Computed values

When PbBr2 (Pnma) is measured, the formation enthalpy is -66.6 kcal/mol (298 K).
Q: What does SCAN give for cotunnite-type PbBr2 (Pnma)?
A: The formation energy from the elements is -0.96 eV/atom.

In the lab, MgS (Fm-3m) shows a zone-centre LO phonon of 430 cm⁻¹ (NaCl type).
Task: estimate the r2SCANh result for rock-salt MgS (Fm-3m).
Answer: highest Γ-point phonon frequency including LO-TO splitting 411 cm^-1 and Γ-point LO phonon wavenumber 411 cm^-1

Task: estimate the HSE06, corrected for spin-orbit coupling result for Ba₂BiInS₅ (#36).
Answer: theoretical smallest direct band-gap energy Eg,dir 2.50 eV

Task: estimate the BLYP result for sodalite-type Ca₄Al₆WO₁₆ (#217).
Answer: formation energy from the elements -3.20 eV/atom

When TiBe12 (I4/mmm) is measured, the bulk modulus is 136 GPa (ceramic, ultrasonic velocity).
Task: estimate the PET-OMAD, Reuss's bound at 300 K, on a structure that the potential relaxed and DFT didn't result for TiBe₁₂ (#139).
Answer: B0 115 GPa

Task: estimate the MS2 result for CuHg(SeO3)2 (P21/c) (remark: in its own antiferromagnetic order).
Answer: magnetic moment per atom 0.00 μB/atom

Task: estimate the BEEF-vdW result for Ti₄Ni₂O (#227) (remark: in its own antiferromagnetic order).
Answer: magnetic moment per atom 0.00 μB/atom

Q: What does PBE give for RbPb2Cl5 (P21/c)?
A: The cell volume per atom is 30.4 A^3/atom.

As measured, KCl (Fm-3m) has a formation enthalpy of -436.75 kJ/mol (298.15 K).
Q: What does rVV10 give for rock salt KCl?
A: The formation energy from the elements is -2.17 eV/atom.

Experiment gives Sr2RuO4 (I4/mmm) a Debye temperature of 417 K (polycrystal, calorimetric, low-temperature limit, fit 4-12 K, relaxation calorimetry).
Q: What does revPBE give for K2NiF4-type Sr₂RuO₄?
A: The compressional wave velocity vp is 6.00 km/s, the transverse sound velocity is 3.32 km/s and the Debye temp. is 454 K.

In experiments on Nb3Ir (Pm-3n), a = 5.139 Å (A15).
Task: estimate the B3LYP result for Nb₃Ir (#223).
Answer: unit cell dimension a 5.190 Å

In experiments on TiCr2 (P63/mmc), the volume is 14.05 Å³/atom (diffraction).
Task: estimate the optB86b-vdW result for C14 TiCr2 (P63/mmc).
Answer: cell volume per atom 13.2 A^3/atom

Task: estimate the r2SCAN+U result for Mn₇SiO₁₂ (#142).
Answer: magnetic moment per atom 1.45 μB/atom

Experimentally, BeTe (F-43m) has an electronic permittivity of 6.9.
Q: What does HSE06 give for B3 BeTe (r2SCAN-optimized structure) (remark: on the structure from r²SCAN)?
A: The optical dielectric constant is 6.78.

Q: What does r2SCANh give for fersmite (CaNb₂O₆) (r2SCAN-optimized structure)?
A: The theoretical smallest direct band-gap energy Eg,dir is 5.18 eV.

Task: estimate the r2SCAN0 result for FeSb₂O₄ (#135).
Answer: theoretical bandgap 2.91 eV

In experiments on CeRu4P12 (Im-3), a = 8.042 Å (polycrystal, X-ray diffraction).
Task: estimate the BLYP result for CeRu4P12 (Im-3).
Answer: unit cell dimension a 8.245 Å

Task: estimate the rev-vdW-DF2 result for Ni2SiO4 (Fd-3m) (remark: in its own antiferromagnetic order).
Answer: magnetic moment per atom 0.00 μB/atom

In experiments on LaMg (Pm-3m), the formation enthalpy is -24.3 kJ/mol, or -0.126 eV/atom (β-brass type, 292 K).
Q: What does BEEF-vdW give for B2 LaMg?
A: The formation energy from the elements is -0.12 eV/atom.

Q: What does r2SCANh give for vacancy-ordered double perovskite Rb2TeBr6 (Fm-3m)?
A: The theoretical smallest direct band-gap energy Eg,dir is 2.89 eV.

Q: What does PBEsol give for CsBa2SnS4Cl (P21/c)?
A: The formation energy from the elements is -1.60 eV/atom.

Measurements on Hf3N4 (I-43d) find a bulk modulus of 227 GPa (cubic (c-Hf3N4)).
Task: estimate the SCAN result for cubic Hf3N4 (I-43d).
Answer: B0 237 GPa

When P4O10 (R3c) is measured, the volume is 14.48 Å³/atom (diffraction).
Task: estimate the vdW-DF-cx result for hexagonal P₄O₁₀ (#161).
Answer: cell volume per atom 14.8 A^3/atom

Experimentally, MoSe2 (P63/mmc) has a bulk modulus of 45.7 GPa (2H, high-pressure X-ray diffraction).
Task: estimate the HSE06+D3, Reuss's bound, as under hydrostatic pressure result for 2H-MoSe₂.
Answer: B0 61 GPa